DFT results

As4 Be1 Cd1 Ge2 (I-4) by DFT-r2SCAN => mean on site force constant (Be) 100 N/m, mean on site force constant (Cd) 115 N/m, mean on site force constant (Ge) 182 N/m, mean on site force constant (As) 166 N/m
Ge1 O2 (I-4m2) by DFT-r2SCAN (remark: without LO-TO splitting) => top optical phonon 956 cm⁻¹ [measured: Ge1 O2 (rutile-type, P42/mnm): highest zone-centre phonon 873 cm⁻¹ (300 K, micro-Raman spectroscopy)]
CuBSeS (Cc) by r2SCAN + SOC => undoped Seebeck coefficient (900 K) -258 μV/K
Co2FeGa (Fm-3m) by DFT-r2SCAN => highest mode slope 2.5 cm-1/GPa, highest mode Gruneisen parameter 1.92, least Gruneisen parameter of modes from 50 cm-1 1.92, bulk modulus 201 GPa
hafnium titanium oxide (Hf7TiO16) (P1) by DFT-r2SCAN (remark: signs depend on the cell's orientation) => Pockels coefficient (r51) 0.52 pm/V, Pockels coefficient (r42) -0.49 pm/V, Pockels coefficient (r63) 0.47 pm/V, Pockels coefficient (r52) 0.11 pm/V, Pockels coefficient (r41) 0.11 pm/V, Pockels coefficient (r23) -0.01 pm/V
neodymium iron gallium sulfide (Nd3FeGaS7) (P63) by DFT-r2SCAN => rms displacement at 298 K (S, c) 0.095 Å, rms displacement at 298 K (S, perpendicular to c) 0.095 Å
silver indium gallium oxide (Ag2InGaO4) (P-3m1), holes by HSE06 + SOC => highest power factor over relaxation time (300 K) 48 ×10¹⁰ W/(m K² s), highest power factor over relaxation time (600 K) 80 ×10¹⁰ W/(m K² s), highest power factor over relaxation time (900 K) 100 ×10¹⁰ W/(m K² s)
calcium copper rhodium oxide (Ca3CuRhO6) (C2/c), T/K = 300 by DFT-r2SCAN => frequency below which heat is carried in 100 nm grains (50%) 83 cm-1, frequency below which heat is carried in 100 nm grains (90%) 240 cm-1
potassium mercury tin selenide (K2HgSnSe4) (I-42m) by r2SCAN and r2SCAN+rVV10 (remark: signs depend on the cell's orientation) => ions' part of the Pockels coefficient (r63) -0.55 pm/V, ions' part of the Pockels coefficient (r41) -0.04 pm/V
perovskite LuGaO3 by DFT-r2SCAN => energy above hull 35 meV/atom, cohesive energy 6.11 eV/atom, density 9.12 g/cm³ [measured: LuGaO3 (phase not stated): density 8.8 g/cm³]
rocksalt RbI by r2SCAN+rVV10 => rms displacement along one axis at 0 K (Rb) 0.059 Å, rms displacement along one axis at 0 K (I) 0.054 Å
mercury arsenide (HgAs2) (P-3m1) by HSE06 + SOC => undoped Seebeck coefficient (a, 300 K) -557 μV/K, undoped Seebeck coefficient (a, 600 K) -362 μV/K, undoped Seebeck coefficient (a, 900 K) -302 μV/K, undoped Seebeck coefficient (c, 300 K) 382 μV/K, undoped Seebeck coefficient (c, 600 K) 227 μV/K, undoped Seebeck coefficient (c, 900 K) 162 μV/K
sodium tin antimonide (Na8SnSb4) (Fd-3m) by r2SCAN+rVV10 (remark: without LO-TO splitting) => top optical phonon 201 cm⁻¹
InBF4 (Pnma) by DFT-r2SCAN => rms displacement at 298 K (F, a) 0.279 Å, rms displacement at 298 K (F, b) 0.262 Å, rms displacement at 298 K (F, c) 0.273 Å
lanthanum aluminum telluride (LaAlTe2) (Pm), T/K = 600 by r2SCAN+rVV10 => median free path (heat carriers) 15 nm, median speed (heat carriers) 2.1 km/s, median lifetime (heat carriers) 7.1 ps
lanthanum indium selenide (La5InSe8) (I-4) by r2SCAN and r2SCAN+rVV10 => electronic permittivity 9.42, ionic permittivity 15.6, refractive index 3.07, birefringence 0.065, reflectance below the gap 0.259, electronic polarisability 66.5 Å³ per formula unit